DFT results

r²SCAN run on HfTiNi2Si2 in Amm2, +3% biaxial strain in the (001) plane, other dimensions held (remark: doubtful: the average over energy may be far from the value at the Fermi level itself, and can even change the other way) finished: density of states within about 0.2 eV of the Fermi energy = 0.532 states/eV per atom
HSE06+D3(BJ) run on monoclinic C2H2N6O4 in P21/c finished: min. optical phonon freq. at Γ (imag. as negative) = 33.70 cm⁻¹
HSE06+BSE run on monoclinic B2 Ba1 Na2 O6 Sr1 in Cm finished: Eb (lowest direct exciton) = 0.744 eV, n at 589 nm including e–h interaction = 1.783
SevenNet-0 (machine-learned potential) run on Cu3Co4Ni5 in Pmm2, at 20 GPa finished: cell volume per atom = 10.1 Å3/atom
ωB97X run on trigonal Mn1 O6 Sr1 W1 in P312 finished: magnetic moment = 0.33 μB per atom
MACE-MPA-0 (machine-learned potential) run on orthorhombic Co3 Nb3 Pt2 in Pmm2 finished: E_form = -0.16 eV/atom
DSH run on triclinic C2H5SbO2 in P1, at 4 gigapascals finished: computed Eg (direct) = 5.967 eV
HSE03+SOC run on Mg4Zn2STe5 in P3m1 finished: density of states within about 0.4 eV of the Fermi energy = 0.101 states/eV per atom
r²SCAN run on Sr2NiReO6 in Fm-3m finished: density of states within about 0.2 eV of the Fermi energy = 0.458 states/eV per atom, spin polarization near EF = 100 %, largest local magnetic moment (spin contribution) = 1.712 μ_B
TM run on NbTi4N5 in I4/mmm (remark: doubtful: it includes the strain energy of another functional's geometry) finished: E_form = -1.69 eV/atom
EAM (force field) run on L12-ordered Fe3Pt, +1% (111) biaxial strain finished: cell volume per atom = 12.1 Å3/atom [lab value: unstrained Fe3Pt (Pm-3m): volume 12.97 Å³/atom (diffraction)]
r²SCAN run on tetragonal Al1 In2 Se4 in I-4 finished: E_form = -0.71 eV/atom